According to DD-r2SCANH, Ba2CPNIBr (space group Pm) has a computed Eg of 4.6 eV.

According to HSE12s, In3N2P (space group Cmc21) has a computed Eg of 1.1 eV.

At the vdW-DF-cx level, Ti5SnGa2O2 (space group Amm2) shows an average DOS within approximately ±0.2 eV of the Fermi level of 0.554 states/eV per atom.

According to HSE06, AuSi4 (space group Ccce) has an enthalpy of formation of 0.4 eV per atom.

At the HSE06 level, Mn2CoGe (space group F-43m) (at 4 GPa) (remark: doubtful: the run may have ended in a false, metastable or unconverged electronic or spin state) shows a mean atomic volume of 13 A^3/atom.

At the LDA level, ZrIr7 (space group Fm-3m) shows a Poisson's ratio (Voigt–Reuss–Hill average) of 0.253, a longitudinal sound speed in the polycrystalline material of 5.550 km/s, an aggregate shear-wave velocity VS of 3.191 km/s and a ΘD (elastic) of 434.1 K.

According to EAM (force field), TiTaNiCu2 (space group P4/nmm) (-1.2% biaxial strain in the (110) plane) (remark: doubtful: it relaxed to a cell whose proportions differ from the given one's by over 8%) has a strain-induced change in total energy of 3.149 meV atom⁻¹ and an average in-plane stress (tensile positive) of -3.068 GPa.

According to PBEsol, Ta2MoWSi2C6 (space group Cm) (+2.4% biaxial strain in the (001) plane) has a mean atomic volume of 12 A^3/atom.

According to PBEsol+SOC, infinite-layer SrCuO2 (space group P4/mmm) (+0.75% uniaxial strain along [001]) has an average DOS within approximately ±0.2 eV of the Fermi level of 0.181 states/eV per atom and a Fermi velocity averaged over the Fermi surface of 6.676 10⁵ m/s.

According to PBEsol, Mn4Ni (space group I4/m) has a mean atomic volume of 10 A^3/atom.

According to HSE06, GdCo2Ge2 (space group I4/mmm) (remark: not the ground state) has a spin polarization P close to the Fermi level of 1.30 % and a maximum site-projected spin moment of 7.190 μB.

According to r2SCAN, Sr2HgGe (space group P4/mmm) (P4/mmm order with 67% unlike pairs) has a D_calc of 6.296 g/cm^3, a mean nearest-neighbour (NN) spacing of 3.351 Å, a length of lattice vector a of 7.824 Å and a c-axis length of 7.729 Å.

According to r2SCAN+D3(BJ), C18H16S2 (space group P21/c) has a me* of 2.65 m_0.

At the r2SCAN level, manganese metagermanate (space group R32) (remark: not the ground state) shows a mean atomic volume of 10 A^3/atom. Measurements on MnGeO3 (Pbca) find a volume of 12.20 Å³/atom (diffraction).

At the rSCAN level, Zr5Sb4 (space group P63/mcm) (-2% biaxial strain in the (11-20) plane) shows a computed Eg of 0.0 eV.

According to LDA, MgCd2ZnTe4 (space group R3m) (R3m order with 10% unlike pairs) (remark: doubtful: it includes the strain energy of another functional's geometry) has an enthalpy of formation of -0.4 eV per atom.